Simulation summary

Ga4GeSiS4 in R3m, #160 by r2SCAN+rVV10 → formation energy -0.59 eV/atom
ZrMgCl6 in Fm-3m, #225 by r²SCAN → calculated band gap 3.48 eV
Li2TeCl6 in Pnnm by r2SCAN+rVV10 → magnetic moment 0.00 μB/atom
lead zirconium oxide in R3c, #161 by HSE → calculated band gap 4.07 eV
KZnP in P63/mmc by a fit to the RPA's screening (on r2SCAN's bands) → inverse range of the screening 1.18 Å⁻¹
Al2PdRu in Fm-3m, #225 by r²SCAN → volume 13.5 Å³/atom
CaAs in P-62m, #189 by GGA-PBEsol → density 3.74 g/cm³, states at Fermi level 0.09 per eV per atom
AlSiTe3 in P-31m by r2SCAN+D4 → formation energy -0.33 eV/atom
Rh3ThB in Pm-3m, #221 by r²SCAN → magnetic moment 0.00 μB/atom
BaAg2S2 in R-3m by DD-RSH-CAM with spin-orbit coupling → calculated band gap 2.14 eV
Tl2Ag2ThTe4 in C2/m by r2SCAN+rVV10 → magnetic moment 0.00 μB/atom
MgPdAl in Cmcm by r²SCAN → density 5.09 g/cm³, energy above competing phases 40 meV/atom, cohesive energy 3.76 eV/atom, states at Fermi level 0.30 per eV per atom
Zr2Ge2SbTe in P4mm by GGA-PBEsol → resistivity at 300 K of a square wire 8 nm wide 50.0 μΩ cm
Cd5Au3 in I4/mcm, #140 by r²SCAN → density 12.10 g/cm³, energy above competing phases -1 meV/atom, cohesive energy 2.16 eV/atom, states at Fermi level 0.15 per eV per atom
AgRbTe in Pnma, #62 by r2SCAN+rVV10 → magnetic moment 0.00 μB/atom
Ti2ZnPbO6 in R3, #146 by r²SCAN → calculated band gap 2.62 eV
MoVP2 in P-6m2, #187 by GGA-PBEsol → formation energy -0.85 eV/atom
BeMgSrSb2 in P3m1, #156 by r²SCAN → volume 27.4 Å³/atom
half-Heusler PdMgSb in F-43m, #216, wavelength: 633, thickness: 10 by GGA-PBEsol → least plasma energy over polarisations 6.20 eV, ratio of the second-greatest to the greatest of the three principal plasma energies 1, width of the clear window above the lowest plasmon 0.00 eV, reflectance at 633 nm 23 %, plasmonic quality −ε1/ε2 at 633 nm 0.18, lightness L* 51
Al4Li3 in P-4m2, #115 by r²SCAN → volume 17.6 Å³/atom
Ac2RhTl4In4 in P4/mmm by PBEsol with the coupling to phonons → Sommerfeld coefficient γ 13.68 mJ/(mol K²)
Sn2Hg3K2F12 in C2/m, #12 by r²SCAN (remark: without LO-TO splitting) → highest zone-center phonon 586 cm-1
Sr3Ca3P2Cl6 in I213 by DD-RSH-CAM with spin-orbit coupling → calculated band gap 3.59 eV
ilmenite-type calcium metaplumbate in R-3, #148 by a calculation of effective masses (r2SCAN on HSE06's structure, without spin-orbit coupling) → hole mass in the lightest direction 3.62 mₑ, hole mass in the heaviest direction 8.98 mₑ, holes' distance to the next band at their edge 0.19 eV, least vertical distance from the electrons' band to the next, near its edge, in r2SCAN 2.49 eV, holes' least distance to the next band, among the states near their edge 0.00 eV
high-temperature tetragonal niobyl phosphate by r²SCAN → density 3.98 g/cm³, energy above competing phases 30 meV/atom, cohesive energy 6.10 eV/atom
SmSI in R-3m, #166 by HSE (remark: 4f levels left out) → calculated least direct gap 3.61 eV
potassium tetrahydridozincate in Pnma, #62 by rev-vdW-DF2 → magnetic moment 0.00 μB/atom
BeOsRuO in P3m1, #156 by time-dependent r2SCAN → main peak of electron energy loss by TDDFT 30.3 eV
NaLaMgWO6 in R3 by r²SCAN → volume 12.0 Å³/atom [experiment: NaLaMgWO6 (C2/m): volume = 12.05 Å³/atom (diffraction)]
antimonyl bromide in P4/nmm, #129 by vdW-DF3-opt2 → volume 19.9 Å³/atom
In2Se2S in Cc, gap: own, wavelength: 589, thickness: 500 by GGA-PBEsol → calculated height of the onset of absorption above the band gap 0.11 eV, calculated Kane energy of the transition across the least direct gap 3.89 eV, spread of the onset of absorption between polarisations 0.31 eV, absorption coefficient at 589 nm 7.84 per μm, limiting solar efficiency of a film 500 nm thick 26.6 %, refractive index at 589 nm 3.33
PdPtTe2 in R3m by r2SCAN+rVV10 → density 10.14 g/cm³, energy above competing phases 77 meV/atom, cohesive energy 4.22 eV/atom, states at Fermi level 0.46 per eV per atom